Calculated properties

At the DFT (PBEsol) level, CaYSeS (P4/mmm) (3 + 3 superlattice) shows a V/N of 22.4 Å³/atom. At the hybrid DFT (HSE06) level, MgLaGa₄ (F4̄3m, cubic) shows a V/N of 20.9 Å³/atom. According to PET-OMAD-S (machine-learned potential), BaPt₂CuAgAu (Pma2, orthorhombic) (superlattice with 2/2 periodicity) has a V/N of 19.4 Å³/atom. According to DFT (PBEsol), Rh₈CuNi (P4/nmm, tetragonal) (superlattice with 2/2 periodicity) has a V/N of 13.0 Å³/atom. According to DFT (r2SCAN), PbTiS₃ (Pm3̄m, cubic) has a V/N of 21.6 Å³/atom. At the DFT (r2SCAN) level, CeS₂ (Fm3̄m, cubic) shows a V/N of 23.4 Å³/atom. When CeS2 (Pnma) is measured, the volume is 22.42 Å³/atom (diffraction). At the PET-OMAD-S (machine-learned potential) level, Hf₂Nb₂C₂SeS (P3m1, trigonal) (superlattice with 2/2 periodicity) shows a V/N of 14.4 Å³/atom. At the CHGNet 0.3.0 (machine-learned potential) level, AlB2-type MgB₂ shows a V/N of 9.6 Å³/atom. Experiment gives it a volume of 9.68 Å³/atom (diffraction). According to DFT (PBEsol), MgCdZn₂Se₄ (Pmm2, orthorhombic) has a V/N of 24.7 Å³/atom. At the DFT (PBEsol) level, CrRh₃Zn₂ (P4/mmm, tetragonal) shows a V/N of 13.1 Å³/atom. At the MACE-MPA-0 (machine-learned potential) level, V₂GaC MAX phase shows a V/N of 12.0 Å³/atom. At the DFT (r2SCAN) level, Sr₂Au (Fm3̄m, cubic) shows a V/N of 37.1 Å³/atom. According to CHGNet 0.3.0 (machine-learned potential), CsCl-type NiGa has a V/N of 12.3 Å³/atom. In the lab, it shows a volume of 12.02 Å³/atom (diffraction). According to PET-OMat-S (machine-learned potential), CsRb3Pt2Bi2Sb2 (Cm) (2 + 2 superlattice) has a V/N of 39.7 Å³/atom. At the DFT (PBEsol) level, chalcopyrite CuInS₂ shows a V/N of 20.8 Å³/atom. Experiment gives it a volume of 21.20 Å³/atom (diffraction). According to EAM (force field), TaTiCo₂ (Pmmm, orthorhombic) (superlattice with 3/3 periodicity) has a V/N of 14.2 Å³/atom. At the DFT (r2SCAN) level, Y₃ZrIr₂Rh₂ (P4/mmm, tetragonal) (superlattice with 4/4 periodicity) shows a V/N of 19.5 Å³/atom. According to PBEsol+U, zircon-type DyAsO₄ has a V/N of 13.1 Å³/atom. Experiment gives it a volume of 13.10 Å³/atom (diffraction). At the DFT (PBEsol) level, Co₂Zn₂SnGe (Cm, monoclinic) (superlattice with 2/2 periodicity) shows a V/N of 15.2 Å³/atom. According to DFT (r2SCAN), LaCuInGa2 (Imm2) has a V/N of 20.7 Å³/atom. At the hybrid DFT (HSE06) level, Ir₄In₃Pb₃ (P2/m, monoclinic) (superlattice with 1/1 periodicity) shows a V/N of 20.5 Å³/atom. According to DFT (PBEsol), BaSrZr2As4 (P-6m2) (1 + 1 superlattice) has a V/N of 24.9 Å³/atom. According to DFT (PBEsol), TiNbCo₂Cu₂ (P3̄m1, trigonal) has a V/N of 12.5 Å³/atom. At the PET-OMAD-S (machine-learned potential) level, K₂CAs₂ (C2/m, monoclinic) shows a V/N of 30.7 Å³/atom. At the MACE-MPA-0 (machine-learned potential) level, Pt₃PdCoNiGe₆ (Pm, monoclinic) shows a V/N of 15.2 Å³/atom. At the rev-vdW-DF2 level, Zr₄S₄Se₃Te (P3m1, trigonal) shows a V/N of 24.2 Å³/atom. According to PET-MAD-S 1.6 (machine-learned potential), CsRbAgCuTe₂ (P6̄m2, hexagonal) (superlattice with 2/2 periodicity) has a V/N of 34.4 Å³/atom. At the DFT (r2SCAN) level, YPd₂SiP (I4mm, tetragonal) shows a V/N of 16.7 Å³/atom. According to DFT (PBEsol), Sc₂SiSe (Cmcm, orthorhombic) has a V/N of 18.6 Å³/atom. At the PET-OMat-S (machine-learned potential) level, ZrTiSi4 (C2/m) (2 + 2 superlattice) shows a V/N of 15.7 Å³/atom. At the PET-OMat-S (machine-learned potential) level, LaCoGe₃ (I4mm, tetragonal) shows a V/N of 18.9 Å³/atom. As measured, it has a volume of 18.67 Å³/atom (diffraction). According to DFT (PBEsol), Hf2AuAl (I4/mmm) has a V/N of 18.3 Å³/atom.